First-principles data

BaSrHfTiO₆ in Cm (uniaxial [001] strain of -2%) was studied in PET-MAD-S 1.6 (machine-learned potential), where its volume equals 13.1 Å³ per atom.

BaPbPBr in Pmm2 was studied in PBEsol, where its volume equals 42.8 Å³ per atom.

Ag₃Pd₃Sn₂ in Pm was studied in SevenNet-0 (machine-learned potential), where its bulk modulus equals 95 GPa.

Within PBE, Pb₂HfTiO₆ in Pmm2 ((001) plane strained biaxially by -2%) is found to have an energy relative to the unstrained cell of 4.390 meV/atom and a mean in-plane stress, positive in tension of -2.078 GPa.

Within GW (G₀W₀@PBEsol), CuPt-ordered InAlP2 in R3m is found to have a calculated smallest direct gap of 2.119 eV. Experimentally, In0.5Al0.5P (zincblende random alloy, F-43m) has a smallest direct gap of 2.6 eV (film, low-temperature optical absorption).

WMo in Cmmm was studied in PBEsol, where its density of states within about 0.2 eV of the Fermi level equals 0.540 states/eV per atom and its mean Fermi velocity equals 7.582 10⁵ m/s.

Within PBEsol, InGaZnO4 in R3m (+1% uniaxial strain along [11-20]) is found to have a mean electron effective mass of 0.17 electron masses. As measured, unstrained InGaZnO4 (amorphous) has an electron mass of 0.34 m_e.

NiAs-type CoS was studied in PBEsol, where its volume equals 11.9 Å³ per atom. Experiment gives it a volume of 12.66 Å³/atom (diffraction).

Ba₃Ga₃Si₂VO₁₄ in P321 was studied in SevenNet-0 (machine-learned potential), where its volume equals 14.3 Å³ per atom.

Nb₃MoN₄ in P6̄m2 was studied in PET-OMat-S (machine-learned potential), where its volume equals 10.9 Å³ per atom.

Ga5AlN6 in R3 (-1% uniaxial strain along [0001]) was studied in GFN1-xTB (tight binding), where its volume equals 12.8 Å³ per atom.

Ba₂TiSnO₆ in P4mm (at the lattice parameters of Pb₂TiSnO₆) was studied in rVV10, where its elastic constant C11 equals 228.1 GPa, its elastic constant C12 equals 159.0 GPa, its elastic constant C13 equals 91.40 GPa, its elastic constant C33 equals 35.26 GPa and its elastic constant C44 equals 66.17 GPa.

Within PBE, Co₄N in Pm3̄m is found to have a density of 8.047 g/cm³, a mean distance to the nearest neighbour of 2.015 Å, a lattice constant a of 3.721 Å and a mean distance from the Co site to its first shell of neighbours of 2.375 Å. In the lab, it shows a = 3.738 Å.

Ti3AlSi in Pm-3m was studied in MACE-MPA-0 (machine-learned potential), where its bulk modulus equals 98 GPa.

Within PW91, TiTaCoAl in Pmmm (under +1.12% shear between [001] and [100]) is found to have a density of states within about 0.2 eV of the Fermi level of 1.042 states/eV per atom, a mean Fermi velocity of 3.396 10⁵ m/s, an energy relative to the unstrained cell of 0.337 meV/atom and a shear stress of 0.638 GPa.

Within PBEsol, Mg₇La in P4/mmm ((001) plane strained biaxially by +2%) is found to have a strain normal to the (001) plane of -2.222 %.

CsRbAg2F6 in P4/mmm (P4/mmm order with 67% unlike pairs) was studied in r2SCAN (remark: doubtful: the cells may differ in a second way, such as a distortion that only some of them made, so their differences needn't come from the stated change), where its density equals 5.409 g/cm³ and its mean distance to the nearest neighbour equals 2.369 Å.

Ta₂MoC₃ in P3̄m1 was studied in PET-OMat-S (machine-learned potential), where its shear modulus (Hill average) equals 169.2 GPa, its Young's modulus (Hill average) equals 430.4 GPa, its elastic constant C11 equals 524.3 GPa, its elastic constant C12 equals 186.4 GPa, its elastic constant C13 equals 232.5 GPa and its elastic constant C33 equals 480.9 GPa.

SbGaAs₂ in P4̄m2 was studied in PBE, where its lowest optical phonon at the zone centre (negative if imaginary) equals 39.26 cm⁻¹.

AuInSSe in R3m was studied in PBEsol, where its formation energy equals -0.22 eV per atom.

Within PBEsol, Lu₄CoSn₈ in Pmm2 ((001) plane strained biaxially by +0.5%) is found to have a volume of 23.3 Å³ per atom.

MoZrN₂ in P6̄m2 was studied in LDA, where its volume equals 10.5 Å³ per atom.

Within r2SCAN, CoZnO₂ in P3m1 ((0001) plane strained biaxially by -3%) (remark: not the ground state) is found to have a net magnetic moment of 0.75 μB per atom.

Within PBEsol, a free-standing 2D crystal of GaSe is found to have a formation energy of -0.55 eV per atom.

Within PBE, Ga₂AlN₃ in P3m1 (under +4.5% shear between [11̄00] and [0001]) is found to have a mean distance to the nearest neighbour of 1.926 Å, a shortest distance from Ga to its first shell of neighbours of 1.945 Å and a longest distance from Ga to its first shell of neighbours of 1.983 Å.

Within GFN1-xTB (tight binding), GeSi₃ in P4̄m2 ((001) plane strained biaxially by -1.5%) is found to have a volume of 22.2 Å³ per atom.

InPt₂ in Fd3̄m was studied in PBE, where its lowest optical phonon at the zone centre (negative if imaginary) equals -65.44 cm⁻¹.

TaMo in Cmmm (+2.25% biaxial strain in the (100) plane, other dimensions held) was studied in EAM (force field) (remark: without LO-TO splitting), where its highest zone-center phonon frequency equals 203 cm⁻¹.

Within r²SCAN+D3(BJ), YBr in P-3m1 (on the lattice of YI) is found to have a mean distance to the nearest neighbour of 2.945 Å and a mean distance from the Br site to its 3 nearest neighbours of 2.945 Å.

Within PBE+rVV10L, Li₂NbOsO₆ in R3 is found to have a calculated band gap of 0.00 eV.

Within PBE, Ru2Ir in P-3m1 is found to have a density of states within about 0.2 eV of the Fermi level of 0.969 states/eV per atom, a mean Fermi velocity of 5.814 10⁵ m/s, a Drude plasma energy (mean over directions) of 8.983 eV, a Drude plasma energy (in the basal plane) of 9.634 eV, a resistivity times mean free path, ρλ (mean over directions) of 4.324 10⁻¹⁶ Ω m² and a resistivity times mean free path, ρλ (in the basal plane) of 3.773 10⁻¹⁶ Ω m².

W₂MoO₉ in Cmmm ((001) plane strained biaxially by +1.2%) was studied in PBE, where its longest distance from O to its first shell of neighbours equals 1.939 Å and its strain normal to the (001) plane equals -0.140 %.